1. SrAg₂NiF₆ (P2₁/c): r2SCAN+U (remark: without LO-TO splitting) highest-frequency Γ mode without LO–TO splitting 457 cm-1
2. Cs₄PaO₂(CO₃)₃ (C2/c): r2SCAN (remark: without LO-TO splitting) highest-frequency Γ mode without LO–TO splitting 1515 cm-1
3. LuTa₃O₉ (Pnma): r2SCAN (remark: without LO-TO splitting) highest-frequency Γ mode without LO–TO splitting 909 cm-1
4. KNaC₂ (Pnma): r2SCAN (remark: without LO-TO splitting) highest-frequency Γ mode without LO–TO splitting 1891 cm-1
5. perovskite KZnF3 (Pm-3m): r2SCAN (remark: without LO-TO splitting) highest-frequency Γ mode without LO–TO splitting 425 cm-1; vs expt.: highest zone-centre phonon = 440 cm⁻¹ (cubic perovskite, highest of three infrared-active f1u modes, infrared absorption)
6. cubic perovskite cesium strontium fluoride: r2SCAN (remark: without LO-TO splitting) highest-frequency Γ mode without LO–TO splitting 355 cm-1
7. Ba2YNbO6 (Fm-3m): r2SCAN (remark: has imaginary modes; without LO-TO splitting) highest-frequency Γ mode without LO–TO splitting 808 cm-1; vs expt.: highest zone-centre phonon = 806 cm⁻¹ (powder, Raman)